Simulation summary

Within DFT-PBEsol, CaSrBa2S4 (#10) (+1.5% uniaxial strain along [100]) is found to have a volume of 28.2 Å³/atom.
B19 MoIr (Pmma) (+1% biaxial strain in the (001) plane) was studied in vdW-DF2, where its volume equals 16.3 Å³/atom. In experiments on unstrained MoIr (Pmma), the volume is 14.64 Å³/atom (diffraction).